First-principles data

α-CdSO4 in Pmn21 / HSE06+D3 / lattice constant a: 6.522 Å / lattice constant b: 4.702 Å / lattice parameter c: 4.735 Å; vs experiment: a = 6.558, b = 4.698, c = 4.719 Å (diffraction, on the paper's own axes)
chalcopyrite AgInSe2 in I-42d / MS2 / lattice constant a: 6.119 Å / lattice parameter c: 11.866 Å; vs experiment: a = 6.09, c = 11.67 Å (chalcopyrite)
F4 Sn1 in I4/mmm / LAK / lattice constant a: 4.092 Å / lattice parameter c: 7.679 Å; vs experiment: a = 4.05, c = 7.93 Å (tetragonal)
fluorite-type AuIn2 / r²SCAN+rVV10 / lattice constant a: 6.526 Å; vs experiment: a = 6.52 Å (fluorite, 298 K)
corundum-type Ti2O3 in R-3c / HSE06+D3 / lattice constant a: 5.145 Å / lattice parameter c: 13.400 Å; vs experiment: a = 5.155, c = 13.61 Å (corundum)
beta-CdTeO3 in Pnma / B3LYP / lattice constant a: 7.792 Å / lattice constant b: 14.604 Å / lattice parameter c: 11.399 Å; vs experiment: a = 7.458, b = 14.522, c = 11.046 Å (293 K, diffraction, on the paper's own axes)
zincite (ZnO) / SCAN / lattice constant a: 3.230 Å / lattice parameter c: 5.206 Å; vs experiment: a = 3.25, c = 5.206 Å
α-SnS in Pnma / optB88-vdW / lattice constant a: 11.405 Å / lattice constant b: 4.029 Å / lattice parameter c: 4.412 Å; vs experiment: a = 11.201, b = 3.988, c = 4.332 Å (powder XRD, on the paper's own axes)
alpha-Gd / optB86b-vdW / lattice constant a: 3.570 Å / lattice parameter c: 5.695 Å; vs experiment: a = 3.634, c = 5.781 Å (α, hP2, 298 K)
CsGeI3 in R3m / vdW-DF2 / lattice constant a: 8.682 Å / lattice parameter c: 11.200 Å; vs experiment: a = 8.358, c = 10.61 Å (293 K, diffraction)
spinel CdCr2O4 in Fd-3m / SCAN / lattice constant a: 8.592 Å; vs experiment: a = 8.58 Å (spinel)
Cs2CdGe3S8 in P212121 / B3LYP / lattice constant a: 7.664 Å / lattice constant b: 14.161 Å / lattice parameter c: 17.582 Å; vs experiment: a = 7.419, b = 12.51, c = 17.084 Å (293 K, diffraction, on the paper's own axes)
Na2In2SiS6 in Cc / rVV10 / lattice constant a: 12.191 Å / lattice constant b: 7.738 Å / lattice parameter c: 12.362 Å / β: 109.10 degrees
Os1 Se2 in Pa-3 / revPBE+D3 / lattice constant a: 5.930 Å; vs experiment: a = 5.945 Å (pyrite type)
Li2TiGeO5 in P4/nmm / r²SCAN+rVV10 / lattice constant a: 6.595 Å / lattice parameter c: 4.390 Å; vs experiment: a = 6.611, c = 4.437 Å (X-ray powder diffraction)
monoclinic Cu2GeS3 in Cc / vdW-DF3-opt2 / lattice constant a: 6.444 Å / lattice constant b: 11.244 Å / lattice parameter c: 6.482 Å / β: 109.07 degrees; vs experiment: a = 5.3 Å (on the paper's own axes)
Ga1 K1 Se4 Sn1 in I222 / r²SCAN+rVV10 / lattice constant a: 6.434 Å / lattice constant b: 8.118 Å / lattice parameter c: 8.126 Å
CrB-type NiB / vdW-DF2 / lattice constant a: 3.083 Å / lattice constant b: 7.430 Å / lattice parameter c: 3.006 Å; vs experiment: a = 2.93 Å (oC8, on the paper's own axes)
L21 Ru2TiSi / r²SCAN-L / lattice constant a: 5.983 Å; vs experiment: a = 5.96 Å (L2_1, powder, XRD Rietveld refinement)
Mo3 O8 Zn2 in P63mc / r2SCAN / lattice constant a: 5.764 Å / lattice parameter c: 9.936 Å; vs experiment: a = 5.776 Å (synchrotron powder diffraction)
orthorhombic LaGaO3 / vdW-DF-cx / lattice constant a: 5.505 Å / lattice constant b: 7.786 Å / lattice parameter c: 5.518 Å; vs experiment: a = 3.875 Å (perovskite, on the paper's own axes)
demicheleite-(Cl) (BiSCl) in Pnma / BLYP (remark: it relaxed far from the starting structure) / lattice constant a: 8.066 Å / lattice constant b: 4.114 Å / lattice parameter c: 13.281 Å; vs experiment: a = 7.75, b = 3.994, c = 9.976 Å (powder X-ray diffraction, on the paper's own axes)
hexagonal La2O2S in P-3m1 / HSE06 / lattice constant a: 4.045 Å / lattice parameter c: 6.945 Å; vs experiment: a = 4.051, c = 6.943 Å (A-type rare earth oxide)
Pt1 Se2 in P-3m1 / MS2 / lattice constant a: 3.698 Å / lattice parameter c: 5.974 Å; vs experiment: a = 3.72, c = 5.06 Å (CdI2 type (C6))
Mg4 Nb2 O9 in P-3c1 / HSE06+D3 / lattice constant a: 5.108 Å / lattice parameter c: 13.850 Å; vs experiment: a = 5.161, c = 14.028 Å (diffraction)
Ba2 In1 Sm1 Te5 in Cmc21 / PBEsol / lattice constant a: 4.537 Å / lattice constant b: 20.100 Å / lattice parameter c: 13.940 Å; vs experiment: a = 4.535, b = 20.151, c = 14.086 Å (153 K, diffraction, on the paper's own axes)
rhombohedral B4C / AM05 / lattice constant a: 5.617 Å / lattice parameter c: 12.058 Å; vs experiment: a = 5.6, c = 12.1 Å
CsCl-type FeAl / optB88-vdW / lattice constant a: 2.866 Å; vs experiment: a = 2.908 Å (CsCl type, powder diffraction)
P2 S6 Sn1 in R3 / optB86b-vdW / lattice constant a: 6.029 Å / lattice parameter c: 19.346 Å; vs experiment: a = 5.999, c = 19.424 Å (layered rhombohedral R3, hexagonal setting)
marcasite-type RuP2 / HSE06 / lattice constant a: 5.092 Å / lattice constant b: 5.878 Å / lattice parameter c: 2.860 Å; vs experiment: a = 5.117, b = 5.891, c = 2.871 Å (diffraction, on the paper's own axes)
NaMnF3 in Pnma / SCAN / lattice constant a: 5.722 Å / lattice constant b: 7.899 Å / lattice parameter c: 5.467 Å; vs experiment: a = 5.747, b = 8.004, c = 5.548 Å (diffraction, on the paper's own axes)
Ba4Ag3Ge20 in Pm-3n / MS2 / lattice constant a: 10.782 Å; vs experiment: a = 10.84 Å (diffraction)